DFT results

## ScBS3 (space group P2_1, monoclinic)
r2SCANh results
calculated least direct gap: 2.70 eV
density: 2.48 g/cm³
energy above competing phases: 118 meV/atom

## strontium europium silicide (SrEuSi4) (space group I-4m2, tetragonal)
r²SCAN results
largest atomic moment: 6.75 μB
magnetisation: 0.00 T
size of the spin polarisation at Fermi level: 0.0 %
lead of parallel spins over the best other order: -10 meV per magnetic atom

## silver bismuth iron sulfide (AgBi2FeS5) (space group P2/m, monoclinic)
r²SCAN results
calculated least direct gap: 0.96 eV

## Mg4AsPN6 (space group Cm, monoclinic)
r²SCAN results
energy of formation: -0.88 eV per atom

## strontium copper fluoride (SrCuF4) (space group I4/mcm, tetragonal)
r²SCAN results
share of F p in the valence edge: 31 %

## CeBC3 (space group Pbam)
GGA-PBE results
calculated band gap: 0.00 eV

## SiC (space group Pbam, orthorhombic)
HSE results
calculated band gap: 3.33 eV
lab value: SiC (4H, P63mc): band gap 3.3 eV (indirect)

## Fe2MnGa (space group Cmcm)
r²SCAN results
density: 7.75 g/cm³
energy above competing phases: 31 meV/atom
cohesive energy: 3.95 eV/atom
states at Fermi level: 0.63 per eV per atom

## strontium niobium oxide (SrNb3O6) (space group Immm, orthorhombic)
r²SCAN results
volume: 12.6 Å³ per atom

## B2 ScAg (space group Pm-3m, cubic)
r²SCAN results
shear modulus: 34 GPa
Young's modulus: 90 GPa

## CaFeO2 (space group P-421m)
r²SCAN results
energy of formation: -2.28 eV per atom

## potassium palladium arsenide (K2PdAs2) (space group Cmcm, orthorhombic)
GGA-PBE results
volume: 29.2 Å³ per atom

## matlockite-type SrIF
r²SCAN results
energy of formation: -3.15 eV per atom

## nickel molybdenum oxide (NiMoO4) (space group Cmcm, orthorhombic)
r2SCAN+U results
largest atomic moment: 1.70 μB
magnetisation: 0.00 T
lead of parallel spins over the best other order: -3 meV per magnetic atom
lab value: NiMoO4 (C2/m): ordered moment 1.45 μB (for Ni, 1.5 K, neutron powder diffraction)

## Y2GeIBr (space group P3m1)
GGA-PBE results
energy of formation: -1.38 eV per atom

## SrAl2NF5 (space group Immm, orthorhombic)
r²SCAN results
calculated band gap: 2.67 eV